Calculated properties

Formula; Symmetry; System; expt.; Method; Remark; Result
Heusler Co2TiAl; Fm-3m; -; a = 5.848 Å (298 K); DFT (r2SCAN); -; cell length a 5.830 Å
Ag2 Cs2 S4 Ti1; P4₂/mcm; -; -; AM05; -; computed direct gap E_g^dir 1.87 eV
sodium bromate; P2₁3; -; -; BLYP; -; high-frequency dielectric constant ε_∞ 2.68
C-type scandium oxide; -; -; band gap 6.0 eV (cubic); HSEsol; -; computed electronic band gap 5.69 eV
Re3B; Cmcm; -; -; HSE06+D3; -; ΔE_f -0.29 eV/atom
melilite-type strontium magnesium disilicate; -; -; a = 8.01, c = 5.164 Å (powder X-ray diffraction); DFT (LDA); -; "cell length a 7.913 Å; c 5.071 Å"
zinc gallate spinel; -; -; -; DFT (LDA); -; "single-crystal elastic constant C33 282 GPa; single-crystal elastic constant C44 118 GPa; single-crystal elastic constant C66 118 GPa"
ErAG (erbium aluminum garnet); -; -; -; rev-vdW-DF2; -; ΔE_f -3.50 eV/atom
TiP-type molybdenum monocarbide; -; -; -; r2SCANh; -; "single-crystal elastic constant C33 535 GPa; single-crystal elastic constant C44 137 GPa; single-crystal elastic constant C66 203 GPa"
orthorhombic iodine; -; -; a = 4.79 Å (oC8, on the paper's own axes); r2SCAN-L; -; "cell length a 7.687 Å; unit-cell parameter b 4.658 Å; c 9.871 Å"
orthorhombic barium iodide; Pnma; -; formation enthalpy -2.081 eV/atom (PbCl2 type, 298 K); BEEF-vdW, with its ensemble's spread; -; ΔE_f -1.88 eV/atom
alpha-sodium metavanadate; -; -; NaVO3 (Cc): volume 13.74 Å³/atom (diffraction); MS2; -; atomic volume 14.0 Å³/atom
monoclinic copper(II) fluoride; -; -; ordered moment 0.75 μB (for Cu, at 1.9 K, by neutron diffraction, on a powder); BLYP; -; m_spin(Cu) 0.62 μB
O11 Pb2 Se2 V2; P1̄; -; -; MS2; -; "cell length a 6.838 Å; unit-cell parameter b 7.176 Å; c 9.844 Å; angle between the b and c axes 96.69 degrees; interaxial angle β 93.39 degrees; unit-cell parameter γ 95.56 degrees"
Rb(H2SeO3)(HSeO3); P212121; -; optical gap 4.84 eV (single crystal, 293 K, optical absorption edge); PBE0; -; computed direct gap E_g^dir 6.60 eV
Cl1 Mo1 Na3 O4; P4/nmm; -; a = 7.494, c = 5.341 Å (296 K, diffraction); MS2; -; "cell length a 7.455 Å; c 5.301 Å"
Ag2 K1 P1 S4; I4̄2m; -; -; vdW-DF2; -; ΔE_f -0.56 eV/atom
rock-salt europium telluride; -; -; zone-centre TO phonon 111.7 cm⁻¹ (2 K, IR measurements); RPBE; -; ν_TO(Γ) 97.7 cm-1
monoclinic sodium antimony disulfide; C2/c; -; NaSbS2 (alloy, Fm-3m): smallest direct gap 2.0 eV (film, optical absorption); HSEsol; -; computed direct gap E_g^dir 1.43 eV
thiospinel CuRh₂S₄; -; -; -; r2SCAN+rVV10; -; "longitudinal sound speed 5.54 km/s; shear-wave speed 2.52 km/s; Debye temperature T_D 331 K"
hcp Y; P63/mmc; -; -; MS2; -; magnetic moment 0.58 μB per atom
C15 HfZn₂; -; -; -; optB86b-vdW; -; magnetic moment 0.22 μB per atom
rock-salt CrN; Fm-3m; -; bulk modulus 257 GPa (powder, 300 K, synchrotron X-ray diffraction in a large-volume press); MS2; -; bulk elastic modulus 272 GPa
ilmenite NaBiO3; R-3; -; -; hybrid DFT (HSE06); -; computed direct gap E_g^dir 2.87 eV
bromargyrite (silver bromide); -; -; static permittivity 12.1 (long-wave electrical value); revPBE; -; static dielectric constant ε_0 24.3
antifluorite lithium telluride; Fm3̄m; -; a = 6.517 Å; hybrid DFT (HSE06); -; cell length a 6.474 Å
chalcopyrite AgGaS2; I-42d; -; -; r2SCAN+D3; the highest polar mode's; ν_TO(Γ) 368 cm-1
YNiAl2; Cmcm; -; -; B3LYP; -; ΔE_f -0.78 eV/atom
As1 Cu4 K1 S4; P2₁; -; -; vdW-DF2; it relaxed far from the starting structure; computed electronic band gap 1.26 eV
Ba2 Bi1 In1 Se5; Cmc2₁; on the r2SCAN+rVV10 structure; optical gap 1.4 eV (powder, 298 K, diffuse reflectance); QSGW with the vertex; -; computed electronic band gap 2.23 eV
cobalt monophosphide; Pnma; -; -; r2SCAN+rVV10; -; bulk elastic modulus 205 GPa
lanthanum sulfide; Pnma; -; formation enthalpy -1184.1 kJ/mol (rhomb, 298 K); MS2; -; ΔE_f -2.37 eV/atom